DFT results

- cubic europium (Im-3m): HSE06 hybrid DFT (remark: in the listed cell's axes, as a mean over any domains of the calculated Cmme structure) stiffness matrix element C11 18.0 GPa, stiffness matrix element C12 9.59 GPa, stiffness matrix element C13 9.59 GPa, stiffness matrix element C33 18.0 GPa, stiffness matrix element C44 16.0 GPa, stiffness matrix element C66 16.0 GPa
- orthorhombic magnesium indium sulfide (Imma): PBE+D3 (remark: in the model cell's axes, which needn't be the real crystal's) stiffness matrix element C11 122 GPa, stiffness matrix element C12 37.0 GPa, stiffness matrix element C13 62.5 GPa, stiffness matrix element C33 90.4 GPa, stiffness matrix element C44 38.3 GPa, stiffness matrix element C66 13.9 GPa
- iron(II) aluminate spinel: PBE+U (remark: in the listed cell's axes, as a mean over any domains of the calculated I4_1/amd structure) stiffness matrix element C11 250 GPa, stiffness matrix element C12 151 GPa, stiffness matrix element C13 151 GPa, stiffness matrix element C33 250 GPa, stiffness matrix element C44 114 GPa, stiffness matrix element C66 114 GPa; vs lab value: C11 = 266 GPa (single crystal, MHz ultrasonics), C12 = 182.5 GPa (single crystal, MHz ultrasonics), C44 = 133.5 GPa (hercynite, spinel, single crystal, 298 K)
- hexagonal B21 W5 (P63/m): optB88-vdW (remark: in the model cell's axes, which needn't be the real crystal's) stiffness matrix element C11 599 GPa, stiffness matrix element C12 108 GPa, stiffness matrix element C13 145 GPa, stiffness matrix element C33 515 GPa, stiffness matrix element C44 249 GPa, stiffness matrix element C66 245 GPa